Crystal & Space group & Case & Method & Remark & Result & lab value \\
\hline
post-aragonite calcium carbonate & Pmmn & under 4 GPa pressure & r²SCAN & - & average volume per atom 10.0 Å^3/atom & CaCO3 (R-3c) at ambient pressure: volume 12.20 Å³/atom (diffraction) \\
CsCl-type burnt lime & - & under 2 GPa pressure & WC & - & conduction-band effective mass 0.58 m_e & CaO (phase not stated) at ambient pressure: electron mass 0.5 m_e (700 K, Hall mobility) \\
Mg$_2$ZrPbO$_6$ & R3 & - & PBEsol & - & E$_{form}$ -2.45 eV per atom & - \\
Mg$_2$ScBiO$_6$ & R3 & - & r²SCAN & - & Voigt–Reuss–Hill shear modulus 85.90 GPa; polycrystalline Young's modulus (Hill) 217.2 GPa; single-crystal elastic constant C11 278.1 GPa; single-crystal elastic constant C12 111.9 GPa; single-crystal elastic constant C13 91.31 GPa & - \\
CeNi$_2$P$_2$ & I4/mmm & (100) in-plane biaxial strain of -1.6% & HSE06 & - & calculated band gap E$_g$ 0.00 eV & - \\
Zr5Ge3 & P63/mcm & +2% biaxial strain in the (0001) plane & r²SCAN & - & near-Fermi-level density of states (DOS, window half-width ≈ 0.4 eV) 0.490 states/eV per atom; total energy per atom referenced to zero strain 15.16 meV atom⁻¹; average in-plane stress (σ$_{xx}$ + σ$_{yy}$)/2 (tensile > 0) 5.982 GPa & - \\
monofluorosilane & P2$_1$/c & - & SCAN & - & calculated direct gap E$_g$,dir 6.692 eV & - \\
C8H6N2S6 & P21/c & at 0.5 GPa & HSE12s & - & calculated band gap E$_g$ 1.07 eV & - \\
IrSe2 & P42/mnm & - & r²SCAN & - & average volume per atom 20.7 Å^3/atom & IrSe2 (Pnma): volume 19.35 Å³/atom (diffraction) \\
Nb$_3$Cu & Pm$\bar{3}$n & in the unit cell of Nb$_3$Au & r²SCAN & - & incompressibility 133 GPa & - \\
ZnIrF6 & P-31c & - & PBEsol & - & E$_{form}$ -1.75 eV per atom & - \\
sodium bismuth disulfide & I4$_1$/amd & - & r²SCAN+rVV10 & - & calculated band gap E$_g$ 1.02 eV & NaBiS2 (alloy, Fm-3m): band gap 1.4 eV (nanostructure, optical absorption) \\
PdHgIn$_4$ & P4/mmm & - & PBEsol & - & mass per unit volume 8.907 g/cm^3; average distance from each atom to its closest neighbor 2.800 Å; cell parameter a 4.583 Å; c-axis length 6.801 Å; average distance from the Hg site to its 8 nearest neighbors 2.940 Å & - \\
Ru$_2$P$_2$SeS & P$\bar{1}$ & ordering with P$\bar{1}$ symmetry, 64% of pairs unlike & HSE06 & - & E$_{form}$ -0.70 eV per atom & - \\
Ti4AlSnC2 & P-6m2 & on the lattice of Ti4AlGeC2 & r²SCAN & - & near-Fermi-level density of states (DOS, window half-width ≈ 0.2 eV) 0.317 states/eV per atom & - \\
CaFeSi$_2$ & Cmcm & under 10 GPa pressure & MACE-MPA-0 (machine-learned potential) & - & average volume per atom 15.8 Å^3/atom & - \\
Hf2Co2Cu & P4/mbm & on the lattice of Hf2Co2Au & PBEsol & - & incompressibility 138 GPa & - \\
HgZn$_3$S$_4$ & P3m1 & (0001) in-plane biaxial strain of +2%, no out-of-plane cell relaxation & HSE06 & - & calculated direct gap E$_g$,dir 1.839 eV; hole effective mass (harmonic mean over directions) 0.509 m_e & - \\
Y$_2$RuPt$_3$Si$_4$ & P$\bar{4}$m2 & - & SevenNet-l3i5 (machine-learned potential) & - & Voigt–Reuss–Hill shear modulus 40.39 GPa; polycrystalline Young's modulus (Hill) 111.7 GPa; single-crystal elastic constant C11 209.1 GPa; single-crystal elastic constant C12 116.3 GPa; single-crystal elastic constant C13 139.8 GPa; single-crystal elastic constant C33 224.2 GPa & - \\
SiSb4Te7 & P-3m1 & +2.4% biaxial strain in the (0001) plane & LDA & doubtful: the gap is so narrow that the bands may be crossed or inverted & calculated band gap E$_g$ 0.09 eV & - \\
K2Cd2STeSe & Cm & +1.5% biaxial strain in the (001) plane & CHGNet 0.3.0 (machine-learned potential) & - & total energy per atom referenced to zero strain 0.714 meV atom⁻¹; average in-plane stress (σ$_{xx}$ + σ$_{yy}$)/2 (tensile > 0) 0.230 GPa & - \\
NbCu$_2$ & P6/mmm & - & RPA@r²SCAN & - & E$_{form}$ -0.01 eV per atom & - \\
Ag$_2$CuRu$_2$ & I4/mmm & - & LAK & doubtful: it includes the strain energy of another functional's geometry & E$_{form}$ 0.29 eV per atom & - \\
CaTl2Se2O8 & R-3m & - & r²SCAN & doubtful: the cell is unstable against strain in DFT & Voigt–Reuss–Hill shear modulus 7.59 GPa; polycrystalline Young's modulus (Hill) 21.23 GPa; single-crystal elastic constant C11 55.48 GPa; single-crystal elastic constant C12 44.00 GPa; single-crystal elastic constant C13 20.19 GPa; single-crystal elastic constant C33 44.05 GPa & - \\